formula, space group, case, functional, remark, result, lab value
triclinic Zr3Se2S4, "P-1, no. 2", ε_biax = +1% in the (001) plane, CHGNet 0.3.0+D3(BJ) (machine-learned potential), -, mean atomic volume 23.5 Å³/atom, -
Y2F3Cl3, P-6m2, -, PBE, doubtful: it includes the strain energy of another functional's geometry, ΔEf -2.78 eV/atom, -
monoclinic GeZr2O6, "C2, no. 5", -, PBE, -, Zr-site bond length averaged over the 4 nearest neighbours 1.967 angstrom, -
trigonal V2C, "P-3m1, no. 164", -, PBE, -, "near-Fermi-level density of states (DOS, window half-width ≈ 0.2 eV) 0.523 states/eV per atom; average vF 2.082 10⁵ m/s", -
rhombohedral BiAlO3, "R3m, no. 160", [11-20] axis strained uniaxially by -0.75%, PET-OMat-S (machine-learned potential), -, mean atomic volume 11.5 Å³/atom, -
hexagonal Pd2Ni2GeSi, "P-6m2, no. 187", -, PBE, -, mean atomic volume 13.4 Å³/atom, -
MoSe2, -, "freestanding sheet, with the lattice vectors of MoS2", LDA, -, calculated energy band gap 1.36 eV, -
KLaSn2O6, P4/mmm, +1% biaxial strain in the (110) plane, LDA, -, strain along the (110) plane normal -0.761 %, -
tetragonal SnZnS2, "P4/mmm, no. 123", -, RPBE, -, mean atomic volume 20.3 Å³/atom, -
Fe3CoPt8, P2/m, -, LDA, not the ground state, calculated energy band gap 0.00 eV, -
cubic LaScFe4, "F-43m, no. 216", -, PBEsol, -, net magnetic moment μ 1.12 Bohr magnetons per atom, -
cubic Na2NiF6, "Fm-3m, no. 225", -, PBEsol, -, calculated minimum direct band gap 1.333 eV, -
monoclinic NaCrSe2, "C2/m, no. 12", at a pressure of 2 GPa, PBE, not the ground state, largest Na–ligand distance in the first coordination shell 2.939 angstrom; volumetric strain -3.818 %, -
Cu3Au-type Ni3Pt, -, ε_biax = +2.25% in the (001) plane, PBE, -, "near-Fermi-level density of states (DOS, window half-width ≈ 0.2 eV) 1.662 states/eV per atom; average vF 2.483 10⁵ m/s; spin polarization near EF -68.64 %; largest local magnetic moment (spin contribution) 0.739 μB; strain energy Es 9.107 meV per atom; half-trace of the in-plane stress tensor (compression negative) 5.044 GPa", -
tetragonal CuAgCl2, "P4/mmm, no. 123", -, rev-vdW-DF2, -, mean atomic volume 19.0 Å³/atom, -
orthorhombic GeSi7, "Amm2, no. 38", at a pressure of 6 GPa, LDA, -, mean atomic volume 18.7 Å³/atom, -
Ti2S3Te, P3m1, "+2% biaxial strain in the (0001) plane, other dimensions held", PBE+D3(BJ), -, "near-Fermi-level density of states (DOS, window half-width ≈ 0.2 eV) 0.621 states/eV per atom; strain energy Es 6.697 meV per atom; half-trace of the in-plane stress tensor (compression negative) 2.806 GPa", -
orthorhombic KLuSeTe, "Pmm2, no. 25", -, PW91, doubtful, hole effective mass (harmonic mean over directions) 0.882 m₀, -
tetragonal SiS2, -, ε_biax = +1.6% in the (001) plane, WC, -, strain energy Es 0.450 meV per atom; half-trace of the in-plane stress tensor (compression negative) 0.348 GPa, -
antiperovskite La3InN, -, -, PBE, -, frequency of the lowest Γ-point optical mode (negative values denote imaginary frequencies) 79.89 1/cm, -
trigonal TaMoS2Se2, "P3m1, no. 156", ε_biax = -0.75% in the (0001) plane, PBE+D3(BJ), -, a-axis lattice constant 3.265 angstrom; unit cell dimension c 12.37 angstrom; ρ 7.253 g/cm3; average nearest-neighbor distance ⟨dNN⟩ 2.471 angstrom; shortest Ta–X distance (X in the first shell) 2.443 angstrom; largest Ta–ligand distance in the first coordination shell 2.579 angstrom, -
cubic CoCr2O4, "F-43m, no. 216", "-2.25% (111) biaxial strain, out-of-plane dimension fixed", r2SCAN, -, net magnetic moment μ 0.86 Bohr magnetons per atom, "CoCr2O4 (Fd-3m): net moment = 0.0114 μB/atom (the net moment of a conical spiral, on a single crystal)"
triclinic Zn4SiGe3N8, "P1, no. 1", [010] axis strained uniaxially by -1.2%, PBE, -, electron band mass 0.21 m₀, -
hexagonal V2WMoS8, "P-6m2, no. 187", "-3% (0001) biaxial strain, out-of-plane dimension fixed", PBE+D3(BJ), -, net magnetic moment μ 0.09 Bohr magnetons per atom, -